Compound  Symmetry  Case  expt.  Functional  Volume per atom [Å³ per atom]
fct PtCo  -  -  volume = 13.34 Å³/atom (diffraction)  DFT-PBEsol  12.9
Sc3Au2Al2Zn2  Cm  -  -  DFT-r2SCAN  18.0
Cu7W6  R-3m  -  -  EAM (force field)  13.8
Ni2Mn  C2/m  +1.5% uniaxial deformation along [010]  -  MEAM (force field)  11.5
BiCaBa  P4/nmm  -  -  DFT-r2SCAN  39.4
NiRhF6  R-3  -  -  DFT-PBEsol  11.7
FeV3Ti2  R-3m  -  -  DFT-PBEsol  13.7
AuSi4Sb2  C2/m  (001)-plane biaxial strain: -1%  -  DFT (LDA)  20.5